Ru3Ni7 in #12 / r²SCAN / ΔHf 0.12 eV/atom
CsK2Ag3C6 in C2/m / GGA-PBEsol / ΔHf 0.44 eV/atom
La2Er2In2O in #139 / SevenNet-l3i5 (machine-learned potential) / ΔHf -1.21 eV/atom
HfReIr2Co2Al2 in P-4m2 / MACE-MPA-0 (machine-learned potential) / ΔHf -0.49 eV/atom
YbMn2Pb2 in #139 / MS-B86bl (remark: not the ground state; doubtful: it relaxed to a cell whose proportions differ from the given one's by over 8%) / ΔHf -0.04 eV/atom
TiCu6Al5 in Cmmm / r²SCAN / ΔHf -0.21 eV/atom
YZnPS in R-3m / r2SCAN+D3(BJ) / ΔHf -1.40 eV/atom
Ca6Si2NF in #225 / PET-MAD-S 1.6 (machine-learned potential) / ΔHf -1.24 eV/atom
anti-rutile dititanium nitride / SCAN / ΔHf -1.50 eV/atom [experiment: formation enthalpy = -397.4 kJ/mol (handbook value quoted as experimental)]
Hf3Rh in #63 / HSE / ΔHf -0.42 eV/atom
AuSn2Bi in #123 / r²SCAN / ΔHf 0.12 eV/atom
La2PtLi in #26 / PET-OMat-S (machine-learned potential) / ΔHf -0.56 eV/atom
MnCoHfSi2 in #119 / LDA / ΔHf -0.69 eV/atom
Mg2LuAu2Ga2 in #166 / GGA-PBEsol / ΔHf -0.57 eV/atom
TiCu2Al in #194 / HSE (remark: doubtful: it includes the strain energy of another functional's geometry) / ΔHf -0.22 eV/atom
Y4In2O in P21/m / SOGGA11 (remark: doubtful: it includes the strain energy of another functional's geometry) / ΔHf -1.16 eV/atom
MgGaAlS3Se in #8 / WC (remark: doubtful: it includes the strain energy of another functional's geometry) / ΔHf -0.99 eV/atom
HfTiSnS6 in R-3 / r2SCAN+rVV10 / ΔHf -1.28 eV/atom
Ca2CdPBi in #36 / SCAN+rVV10 (remark: doubtful: it includes the strain energy of another functional's geometry) / ΔHf -0.90 eV/atom
TaSiP in #129 / r²SCAN / ΔHf -0.65 eV/atom
WZnSi2 in #119 / HSE (remark: doubtful: it includes the strain energy of another functional's geometry) / ΔHf 0.35 eV/atom
LaY4LuO9 in Cm / SevenNet-0 (machine-learned potential) / ΔHf -3.52 eV/atom
CsBrI6 in R-3m / LDA / ΔHf -0.84 eV/atom
CsNa2PSe4 in #121 / GGA-PBEsol / ΔHf -0.78 eV/atom
AgAlTe2 in Pna21 / HSE / ΔHf -0.50 eV/atom
NbIrSi in Pnma / PET-MAD-S 1.6 (machine-learned potential) / ΔHf -0.93 eV/atom
In2Al2As3Sb in Fmm2 / r²SCAN / ΔHf -0.42 eV/atom
Ir2PdSi2 in #127 / PET-OMat-S (machine-learned potential) / ΔHf -0.55 eV/atom
TlSbSe2 in R-3m / GGA-PBEsol / ΔHf -0.34 eV/atom
La6LuGaO in #216 / LAK (remark: doubtful: it includes the strain energy of another functional's geometry) / ΔHf -0.72 eV/atom
ordered Ti0.75Zr0.25O2 in #111 / SevenNet-0 (machine-learned potential) / ΔHf -3.06 eV/atom
VNiSi3 in P2/m / GGA-PBEsol / ΔHf -0.18 eV/atom